When orthorhombic Si3Ge2C3 in Cmm2, no. 35 (+1.5% biaxial strain parallel to (001), zero out-of-plane strain) is calculated with GGA-PBE, the average nearest-neighbour interatomic distance is 2.042 angstrom, the distance from carbon to the closest atom in its first coordination shell is 1.978 angstrom and the longest C bond length in the first coordination shell is 2.101 angstrom.
When tetragonal GaAlSb2 in P-4m2, no. 115 is calculated with SevenNet-l3i5 (machine-learned potential) (remark: without LO-TO splitting), the maximum zone-center phonon frequency (no LO-TO splitting) is 270 1/cm.
We ran r²SCAN+rVV10 on an isolated sheet of HfVS4 and found that its vacuum work function is 6.23 eV.
We ran GGA-PBE on rhombohedral NaBiO2 in R-3m, no. 166 (biaxial ε_∥ = +1.5%, (10-10) plane) and found that its strain component in the direction normal to (10-10) is -0.875 %.
When cubic Mn3GaN in Pm-3m, no. 221 is calculated with rSCAN, the magnetic moment per atom is 2.06 Bohr magnetons per atom.
When tetragonal Rb2FCl in P4/mmm, no. 123 is calculated with MS2 (remark: doubtful: it includes the strain energy of another functional's geometry), the formation enthalpy is -2.25 eV atom⁻¹.
We ran rev-vdW-DF2 on GeSb2S4 in R-3m and found that its average volume per atom is 22.3 Å³ per atom.
We ran GGA-PBE on orthorhombic LaPb2NbO6 in Amm2, no. 38 (biaxial ε_∥ = -1.5%, (001) plane) and found that its longest O bond length in the first coordination shell is 2.761 angstrom and its strain component in the direction normal to (001) is 2.123 %.
When hexagonal diamond Si is calculated with HSE06, the calculated minimum direct band gap is 1.850 eV. Measurements on Si (phase not stated) find a smallest direct gap of 3.4 eV (4.2 K, at the Γ point).
When monoclinic Fe2CoNiB4 in Pm, no. 6 (shear strain of +1.2% between the [100] and [010] directions) is calculated with GGA-PBEsol, the average nearest-neighbour interatomic distance is 1.945 angstrom, the distance from cobalt to the closest atom in its first coordination shell is 2.079 angstrom and the longest Co bond length in the first coordination shell is 2.128 angstrom.
We ran GGA-PBEsol on cubic Fe3Ge in Pm-3m, no. 221 (-1.5% uniaxial deformation along [110]) and found that its average volume per atom is 11.6 Å³ per atom. When unstrained Fe3Ge (P63/mmc) is measured, the volume is 12.21 Å³/atom (diffraction).
We ran GW (G0W0@PBE) on WMo3S5Se3 in Pm (+3% uniaxial strain along [010]) and found that its calculated VBM–CBM gap is 1.11 eV.
When monoclinic Sn2Pb3Si3 in Cm, no. 8 is calculated with rSCAN (remark: doubtful: it includes the strain energy of another functional's geometry), the formation enthalpy is 0.32 eV atom⁻¹.
We ran PET-MAD-S 1.6 (machine-learned potential) on tetragonal SrAl4 in I4/mmm, no. 139 (-1.5% uniaxial deformation along [001]) (remark: without LO-TO splitting) and found that its maximum zone-center phonon frequency (no LO-TO splitting) is 367 1/cm.
When Ba2TiSnO6 in P4/mmm is calculated with GGA-PBE, the bulk modulus B is 148 GPa.
When cubic MnRh in Pm-3m, no. 221 is calculated with LDA, the magnetic moment per atom is 2.02 Bohr magnetons per atom.